Simulation summary

HfLiMoNaO$_{6}$ [R3] by PET-MAD-S 1.6+D3(BJ) (machine-learned potential) → V/N 11.4 Å³ per atom
Al$_{3}$As$_{4}$In$_{2}$Sb [R3m] by MACE-MPA-0 (machine-learned potential) → V/N 26.9 Å³ per atom
InN$_{5}$Sc$_{4}$ [R3m] by SevenNet-0 (machine-learned potential) → V/N 14.9 Å³ per atom
alpha-argentic fluoride [Pbca] by r2SCAN+rVV10 → V/N 13.6 Å³ per atom; vs measured: volume = 13.80 Å³/atom (diffraction)
HfN$_{4}$Ti$_{3}$ [P4/mmm], +1% biaxial strain in the (001) plane by PBE → V/N 10.4 Å³ per atom
cubic CaZrO3 [Pm-3m], at 3 GPa by optB88-vdW → V/N 13.8 Å³ per atom; vs measured: CaZrO3 (Pm-3m) at ambient pressure: volume = 12.99 Å³/atom (diffraction)
C$_{5}$O$_{5}$Sb$_{6}$ [Cm] by PBEsol → V/N 14.2 Å³ per atom
tetragonal TlS [I4/mcm], at 4 GPa by PBEsol → V/N 22.9 Å³ per atom; vs measured: TlS (I4/mcm) at ambient pressure: volume = 25.76 Å³/atom (diffraction)
Pb2SnZrO6 [P4/mmm] by MACE-MPA-0 (machine-learned potential) → V/N 14.4 Å³ per atom
BaSrZr2O6 [Amm2], -0.5% biaxial strain in the (001) plane by LDA → V/N 14.0 Å³ per atom
NaSe$_{2}$Y [R$\bar{3}$m] by PBE → V/N 26.0 Å³ per atom
2H-zinc monosulfide, +0.8% uniaxial strain along [11-20] by LDA → V/N 18.6 Å³ per atom; vs measured: unstrained ZnS (P63mc): volume = 19.81 Å³/atom (diffraction)
MoN$_{2}$W [P$\bar{3}$m1], +2.4% biaxial strain in the (0001) plane by SevenNet-l3i5 (machine-learned potential) → V/N 10.6 Å³ per atom
wurtzite BAs [P63mc], +1% biaxial strain in the (0001) plane by CHGNet 0.3.0 (machine-learned potential) → V/N 14.3 Å³ per atom; vs measured: unstrained BAs (F-43m): volume = 13.63 Å³/atom (diffraction)
CoNiSiSn [P4mm], -1.5% biaxial strain in the (001) plane by AM05 → V/N 13.4 Å³ per atom
TaZr2N3 [I4/mmm] by PET-MAD-S 1.6 (machine-learned potential) → V/N 11.7 Å³ per atom
AlGa$_{3}$Sb$_{4}$ [Cm], +2.4% biaxial strain in the (001) plane by PBEsol+D3(BJ) → V/N 29.1 Å³ per atom
27R-carborundum [R3m], -1% biaxial strain in the (0001) plane by PET-OMat-S (machine-learned potential) → V/N 10.3 Å³ per atom; vs measured: unstrained SiC (27-layer polytype, R3m): volume = 10.34 Å³/atom (diffraction)
B$_{2}$La [I4/mmm] by r2SCAN → V/N 19.3 Å³ per atom
GePdPt$_{7}$Si$_{7}$ [Pm] by PBEsol → V/N 15.0 Å³ per atom
MgO$_{7}$Zn$_{6}$ [Cm], +1.5% biaxial strain in the (001) plane by rigid-ion Morse (force field) → V/N 11.8 Å³ per atom
cubic SrTiO3 [Pm-3m], +2.4% uniaxial strain along [110] by rigid-ion Morse (force field) → V/N 12.2 Å³ per atom; vs measured: unstrained SrTiO3 (Pm-3m): volume = 11.91 Å³/atom (diffraction)
Ge$_{3}$N$_{8}$Si$_{3}$ [Imm2], +2.25% uniaxial strain along [100] by PET-OMAD-S (machine-learned potential) → V/N 9.2 Å³ per atom
Mo$_{3}$S$_{4}$Te$_{4}$W [Pm], +3% biaxial strain in the (001) plane by rev-vdW-DF2 → V/N 22.8 Å³ per atom